DFT results

Within PET-OMAD-S (machine-learned potential), ordered In0.75Ga0.25P0.5As0.5 [No. 8] ((001) biaxial strain, ε = +4.5%) is found to have an atomic volume of 26.6 Å³ per atom. Within DFT (PBE), ordered In0.25Ga0.25Al0.5P [No. 111] (-1.2% [001] uniaxial strain) is found to have an atomic volume of 22.0 Å³ per atom. GaInAsBi [No. 156] ((11-20) biaxial strain, ε = +2%) was studied in PET-OMat-S (machine-learned potential), where its atomic volume equals 32.5 Å³ per atom. copper(I) selenide (Cu2Se) [No. 63] was studied in DFT (r2SCAN), where its atomic volume equals 17.8 Å³ per atom. Experimentally, Cu2Se (F-43m) has a volume of 16.60 Å³/atom (diffraction).